First-principles data

Crystal  Space group  Case  Method  Result  measured
thiourea phase V (thiocarbamide)  -  -  r²SCAN+D3(BJ)  volume 10.4 Å³ per atom  volume 11.27 Å³/atom (diffraction)
orthorhombic Hf2Si2CGe3  Cmm2, #35  -  PBEsol  volume 18.2 Å³ per atom  -
GeSi7  Cm  -1.6% biaxial strain in the (010) plane  LDA  calculated band gap 0.23 eV  -
tetragonal Ir5CoAl4  P4/mmm, #123  -  PET-OMat-S (machine-learned potential)  formation energy -0.72 eV per atom  -